Compound  Symmetry  Method  Remark  Atomic volume [A^3/atom]  measured
Nb$_2$Mo$_2$O$_{11}$  R$\bar{3}$m, no. 166  HSE06+D3  -  15.5  -
TiVO$_4$  C2/m, no. 12  PBEsol  -  11.5  -
Ag$_4$Al$_5$  P$\bar{1}$, no. 2  EAM (force field)  -  16.7  -
NbWOs$_6$  P$\bar{3}$m1, no. 164  MACE-MPA-0 (machine-learned potential)  -  15.0  -
Ca$_3$ScAu$_4$  P4/mmm, no. 123  PBEsol  -  21.7  -
V$_2$Fe$_3$Si  P6$_3$/mmc, no. 194  MACE-MPA-0 (machine-learned potential)  -  11.9  -
HgZnSe2  I-42d  HSE06  -  26.1  -
KMnF$_4$  P2$_1$/c, no. 14  PBEsol  -  14.3  volume = 14.23 Å³/atom (diffraction)
Na2LiTeF  P4/mmm  WC  -  18.8  -
MgLaCuAs$_2$  P3m1, no. 156  HSE06  -  22.5  -
CdRh4Zn2Ge  P4/mmm  r2SCAN  -  14.1  -
hexagonal La$_2$O$_2$S  -  PET-OMat-S (machine-learned potential)  -  19.9  volume = 19.70 Å³/atom (diffraction)
Sn4Ge4SeSTe6  P-1  N12  -  27.4  -
In$_4$AlPSb$_4$  Imm2, no. 44  PBEsol  -  31.3  -
BaSb  P$\bar{1}$, no. 2  PBEsol  -  38.1  -
Y4SeS7  P1  r2SCAN+D3(BJ)-ATM  -  23.1  -
Cd$_2$ZnTe$_3$  Cc, no. 9  bond-order (force field)  -  31.7  -
Nb2VCr21  C2/m  PBEsol  -  11.7  -
K$_2$Na$_2$PdPtAs$_4$  C2/m, no. 12  PBEsol  -  24.0  -
In$_8$Ga$_4$Sb$_9$P$_3$  Fmm2, no. 42  PBEsol  -  30.0  -
SnPb$_2$CdS$_4$  P4/mmm, no. 123  PET-MAD-S 1.6 (machine-learned potential)  -  24.8  -
TaRhNi$_4$  F$\bar{4}$3m, no. 216  PBEsol  -  11.8  -
YGe$_2$NbO$_6$  Amm2, no. 38  SevenNet-l3i5+D3(BJ) (machine-learned potential)  -  15.6  -
Sr3Ga2P4  C2/c  MACE-MPA-0+D3(BJ) (machine-learned potential)  -  24.2  -
SrNb2O6  P-31m  r2SCAN  -  14.4  SrNb2O6 (P21/c): volume = 13.18 Å³/atom (diffraction)
YScN2  I41/amd  r2SCAN  -  13.1  -
Mg$_2$Cd$_3$STe$_4$  Imm2, no. 44  SevenNet-0 (machine-learned potential)  -  33.1  -
BeZn$_3$Te$_4$  I$\bar{4}$2m, no. 121  r2SCAN  -  27.0  -
TaNiP  Pnma, no. 62  r2SCAN  -  12.7  -
Li$_2$Hf$_3$ZrN$_6$  Cm, no. 8  PBEsol  doubtful: it relaxed to a cell whose proportions differ from the given one's by over 8%  11.5  -
Ti4In2C  I41/amd  r2SCAN+rVV10  -  16.1  -
La4Al2O  I4/mmm  r2SCAN  -  28.9  -